## Cd2Zn3Te5 (I-4m2, #119)
MACE-MPA-0 (machine-learned potential) results
elastic constant C44: 22.07 GPa
Poisson's ratio ν_H in the Hill approximation: 0.327
polycrystalline P-wave velocity: 3.376 km s⁻¹
polycrystalline transverse sound velocity: 1.711 km s⁻¹
elastic-constant Debye temperature T_D: 179.0 K

## CsCl-type iron monosilicide
DFT-PBEsol results
remark: without LO-TO splitting
top zone-centre optical mode: 330 cm^-1
lab value: FeSi (cubic B20, P213): highest zone-centre phonon 436 cm⁻¹ (Raman scattering)